Simulation summary

[SevenNet-l3i5 (machine-learned potential)] AgMn3Zn4 (space group Cmmm): ΔE_f = 0.1 eV per atom
[PBE+D3(BJ)] Cl4N4SnTi3 (space group Cmm2): volume per atom = 17 Å3/atom
[rSCAN] GeO8Si2Sn (space group Immm): m_e* = 0.33 m_0
[PBEsol] HfSnS4, sheet: conduction band minimum below the vacuum level = 6.3 eV
[optB88-vdW] C11b Si2W: DOS near E_F (about ±0.2 eV) = 0.085 states/eV per atom
[r²SCAN] Hf3N8Zr5 (space group P-6m2), P-6m2 ordering, 38% unlike pairs: unit cell dimension a = 3.167 angstrom, cell length c = 21.85 angstrom, calculated density = 9.660 g/cm3, average distance from each atom to its closest neighbor = 2.274 angstrom
[r²SCAN+rVV10] MgO4Sn3 (space group P4mm): calculated energy gap = 1.2 eV
[r²SCAN] CdZn3O4 (space group P3m1): calculated energy gap = 0.5 eV [experiment: CdZn3O4 (alloy, P63mc): band gap = 2.46 eV (film, near-band-edge luminescence)]